Computed values

trigonal C6Si5Sn (#156) / HSE06@PBE / theoretical widest gap near the Fermi level 1.591 eV / theoretical gap between filled and empty levels 1.591 eV
In2S3 (P61), Ga substituting for In (5-fold site), 1 in 12 / DFT (LDA) / theoretical widest gap near the Fermi level 1.502 eV / theoretical gap between filled and empty levels 1.502 eV; vs expt.: undoped In2S3 (β, I41/amd): band gap 2.1 eV (indirect)
trigonal InN3ScY (#156) / DFT-HSE06 / theoretical widest gap near the Fermi level 2.223 eV / theoretical gap between filled and empty levels 2.223 eV
tetragonal O4PaY (#141) / r²SCAN0 / theoretical widest gap near the Fermi level 5.644 eV / theoretical gap between filled and empty levels 5.644 eV
alpha-MoTe2, W on the Mo site, doped at 1 in 8, biaxially strained by +1% in the (0001) plane / HSE06@PBE / theoretical widest gap near the Fermi level 1.055 eV / theoretical gap between filled and empty levels 1.055 eV; vs expt.: undoped MoTe2 (P63/mmc): band gap 1.0 eV (indirect, bulk)
hexagonal perovskite Cl3NiRb, Cr on the Ni site, site fraction 1/6 / revPBE / theoretical widest gap near the Fermi level 1.111 eV / theoretical gap between filled and empty levels 0.000 eV
trigonal ordered AlSe0.75S0.25 (#156), neutral Se self-interstitial, supercell of 32 atoms / PBE+D3(BJ) / theoretical widest gap near the Fermi level 1.065 eV / theoretical gap between filled and empty levels 1.065 eV
LiNbO2 (P63/mmc), Ti substituting for Nb, under +1% of biaxial strain in the (0001) plane, 1 in 8 / DFT-HSE06 (remark: doubtful: the moment doesn't fit the electron count, so bands are partly filled on this k-mesh) / theoretical widest gap near the Fermi level 1.026 eV / theoretical gap between filled and empty levels 0.000 eV / net spin moment of the cell 0.778 μB / largest spin moment on one atom 0.313 μB
tetragonal Ag2MgS4Si (#82), neutral Si self-interstitial, supercell of 32 atoms / DFT-PBE / theoretical widest gap near the Fermi level 1.049 eV / theoretical gap between filled and empty levels 1.049 eV
orthorhombic PbS2Sn (#38) / rVV10 / theoretical widest gap near the Fermi level 0.688 eV / theoretical gap between filled and empty levels 0.688 eV; vs expt.: PbS2Sn (Pnma): optical gap 1.05 eV
GaAl5P6 (Cm), Sn substituting for P (site 2 of 6), 1 in 18 / DFT-r2SCAN (remark: doubtful: the moment doesn't fit the electron count, so bands are partly filled on this k-mesh) / theoretical widest gap near the Fermi level 1.339 eV / theoretical gap between filled and empty levels 0.000 eV
WMoO6 (P4mm), Nb substituting for Mo, 1 in 4 / WC / theoretical widest gap near the Fermi level 0.374 eV / theoretical gap between filled and empty levels 0.000 eV
trigonal Al4SSeTe2 (#156), neutral Al vacancy (site 1 of 4), supercell of 32 atoms / PBE+D3(BJ) / theoretical widest gap near the Fermi level 0.673 eV / theoretical gap between filled and empty levels 0.000 eV
Ga3Al2P2As3 (Imm2), Fe substituting for Ga (site 2 of 2), 16.7% Fe / DFT-HSE06 / theoretical widest gap near the Fermi level 0.680 eV / theoretical gap between filled and empty levels 0.680 eV / net spin moment of the cell 5 μB / largest spin moment on one atom 3.734 μB
monoclinic AsS3Sb (#12), neutral Sb vacancy, supercell of 30 atoms / SCAN (remark: doubtful: the moment doesn't fit the electron count, so bands are partly filled on this k-mesh) / theoretical widest gap near the Fermi level 1.025 eV / theoretical gap between filled and empty levels 0.000 eV; vs expt.: AsS3Sb (amorphous): optical gap 1.87 eV (film, 298 K, indirect allowed Tauc fit, after 532 nm laser illumination, optical transmission)
orthorhombic ordered Sn0.5Si0.5O2 (#20), Bi on the Sn site, site fraction 1/4 / HSE06@PBE / theoretical widest gap near the Fermi level 2.042 eV / theoretical gap between filled and empty levels 1.499 eV / net spin moment of the cell 1 μB / largest spin moment on one atom 0.172 μB
orthorhombic BaO6PbZr2 (#38) / DFT-r2SCAN / theoretical widest gap near the Fermi level 4.012 eV / theoretical gap between filled and empty levels 4.012 eV
H2CdGeO4 (Pm), neutral Cd vacancy, 32-atom cell / DFT-HSE06 / theoretical widest gap near the Fermi level 3.376 eV / theoretical gap between filled and empty levels 0.148 eV
Cl4MnNi, In on the Mn site in a sheet, dopant: In, 25% / DFT-HSE06 (remark: doubtful) / theoretical widest gap near the Fermi level 2.840 eV
Sc3Al2N5 (R-3m), neutral Sc vacancy (site 2 of 2), 40-atom cell / DFT-PBEsol (remark: doubtful: the moment doesn't fit the electron count, so bands are partly filled on this k-mesh) / theoretical widest gap near the Fermi level 0.382 eV / theoretical gap between filled and empty levels 0.000 eV
Ge3Si3N8 (Pm), O substituting for N (site 4 of 8), 12.5% O / PW91 / theoretical widest gap near the Fermi level 0.965 eV / theoretical gap between filled and empty levels 0.182 eV
tetragonal ordered Ge0.5Si2.5N4 (#82), neutral Ge on the Si site (site 2 of 2), supercell of 28 atoms / DFT-PBEsol / theoretical widest gap near the Fermi level 3.250 eV / theoretical gap between filled and empty levels 3.250 eV
Cd2SeTe (R3m), neutral Te vacancy, under -1.2% of biaxial strain in the (0001) plane ({111} on the underlying cubic axes), 28-atom cell / HSE06+D3(BJ) / theoretical widest gap near the Fermi level 1.798 eV / theoretical gap between filled and empty levels 1.798 eV
tetragonal Cl3K2Rb (#139), Br on the Cl site (next to 2 K and 4 Rb), site fraction 1/15 / DFT-HSE06 / theoretical widest gap near the Fermi level 6.153 eV / theoretical gap between filled and empty levels 6.153 eV
triclinic O9Pb3SnTi2 (#1), neutral Pb vacancy (3-fold site), supercell of 45 atoms / HSEsol / theoretical widest gap near the Fermi level 2.299 eV / theoretical gap between filled and empty levels 1.407 eV
WMoSe4, sheet / DFT-r2SCAN / theoretical widest gap near the Fermi level 1.676 eV / theoretical gap between filled and empty levels 1.676 eV
cubic F6InLiTl2 (#225), Sn on the In site, site fraction 1/4 / DFT-PBEsol / theoretical widest gap near the Fermi level 2.569 eV / theoretical gap between filled and empty levels 0.299 eV
trigonal ordered Cd0.25Zn0.75O (#156), neutral Zn on the Cd site, supercell of 32 atoms / HSE06@PBE / theoretical widest gap near the Fermi level 2.007 eV / theoretical gap between filled and empty levels 2.007 eV; vs expt.: Cd0.25Zn0.75O (alloy, P63mc): band gap 2.46 eV (film, near-band-edge luminescence)
GaAlO3 (P1) / HSE06@PBE / theoretical widest gap near the Fermi level 4.764 eV / theoretical gap between filled and empty levels 4.764 eV; vs expt.: GaAlO3 (alloy, R-3c): band gap 6.45 eV (film, XPS energy-loss onset)
trigonal Mg2O3Zn (#164), S on the O site (next to 6 Mg), site fraction 1/27 / PBEsol0 / theoretical widest gap near the Fermi level 4.620 eV / theoretical gap between filled and empty levels 4.620 eV
rhombohedral GeN4Si2 (#160), In on the Si site (6-fold site), site fraction 1/8 / DFT (LDA) / theoretical widest gap near the Fermi level 1.566 eV / theoretical gap between filled and empty levels 0.000 eV
ScGaO3 (R3c), Zn substituting for Sc, 1 in 8 / DFT-PBEsol / theoretical widest gap near the Fermi level 3.495 eV / theoretical gap between filled and empty levels 0.000 eV